Calculated properties

With HSE06 hybrid DFT, we obtain for Mg6SnO7 in R-3m a calculated lowest direct bandgap of 1.369 eV.
With optB88-vdW, we obtain for 1T-PtSe2 in P-3m1 an elastic constant C$_{33}$ of 33.18 GPa and an elastic constant C$_{44}$ of 24.73 GPa. In experiments on PtSe2 (layered, P-3m1), the C33 is 31.8 GPa (film, low-frequency Raman and coherent phonon spectroscopy).
Calculations on Cs in P6$_{3}$/mmc, No. 194 with DFT (PBE) (remark: doubtful) yield an energy relative to bcc of -7.44 meV atom⁻¹.
With DFT (PBE), we obtain for AlSbO$_{4}$ in P3$_{1}$21, No. 152 (+3% biaxial strain in (0001), no Poisson relaxation) a calculated E$_{gap}$ of 2.7 eV.
With WC, we obtain for RbAu5 in P6/mmm (on the lattice of KAu5) a Fermi-level density of states of 0.231 states/eV per atom.
Calculations on PtNi$_{7}$Si$_{4}$ in P-3m1, No. 164 (external pressure of 5 GPa) with DFT (PBE) yield a volume per atom of 11 A^3/atom.
With SCC-DFTB (tight binding), we obtain for open-framework Si (Si24) in Cmcm (-3.6% uniaxial strain along [010], other dimensions held) an electron effective mass of 0.42 mₑ. Measurements on unstrained Si (phase not stated) find an electron mass of 0.19 m_e (smallest effective mass).
With DFT (PBEsol), we obtain for ZrTiSe$_{4}$ in P-4m2, No. 115 a density of 5.739 g/cm3, an average nearest-neighbor distance ⟨d$_{NN}$⟩ of 2.613 angstrom, a cell parameter a of 4.499 angstrom, a c of 6.504 angstrom and an average nearest-neighbor distance at the 2-coordinate Se site of 2.613 angstrom.
Calculations on an atomically thin sheet of TiSnS$_{4}$ (fixed ZrSnS$_{4}$ cell) with DFT (PBEsol) yield an average nearest-neighbor distance ⟨d$_{NN}$⟩ of 2.483 angstrom, a height difference Δz between the highest and lowest atoms of 2.799 angstrom and an average nearest-neighbor distance at the 6-coordinate Ti site of 2.466 angstrom.
Calculations on ZnGeN$_{2}$ in P3m1, No. 156 (+0.8% strain applied along the [11-20] axis) with DFT (PBE) yield a lowest zone-centre optic mode frequency (negative when imaginary) of 117.6 cm-1.
Calculations on MoReS2Se2 in Cm (-2.4% uniaxial strain along [010], other dimensions held) with PBE+D3(BJ) (remark: doubtful: the cells may differ in a second way, such as a distortion that only some of them made, so their differences needn't come from the stated change) yield an average nearest-neighbor distance ⟨d$_{NN}$⟩ of 2.428 angstrom, a shortest center-to-vertex distance in the Mo coordination polyhedron of 2.391 angstrom and a largest Mo–ligand distance in the first coordination shell of 2.565 angstrom.
With SevenNet-0 (machine-learned potential), we obtain for PtPdNi$_{2}$Si$_{4}$ in Pm, No. 6 ((010) plane strained biaxially by +1%) a volume per atom of 14 A^3/atom.
Calculations on TaSiC$_{2}$ in P-4m2, No. 115 with DFT (PBE) yield a density of 7.711 g/cm3, an average nearest-neighbor distance ⟨d$_{NN}$⟩ of 1.980 angstrom, a cell parameter a of 3.235 angstrom, a c of 4.795 angstrom and an average nearest-neighbor distance at the 4-coordinate Ta site of 2.087 angstrom.
With DFT (PBEsol), we obtain for CuMnSe$_{2}$ in R-3m, No. 166 a DOS within ~0.2 eV of E$_{F}$ of 0.262 states/eV per atom, an avg. Fermi velocity v$_{F}$ of 7.130 10⁵ m/s, a spin polarisation near the Fermi level of 93.60 % and a highest spin magnetic moment among all atomic sites of 4.392 Bohr magnetons.
Calculations on Na$_{2}$SeO in P31m, No. 157 with HSE06@PBE yield a calculated lowest direct bandgap of 2.396 eV.
With MS2, we obtain for AlSb in F-43m an electron effective mass of 0.31 mₑ. Measurements on it find an electron mass of 0.39 m_e (zincblende).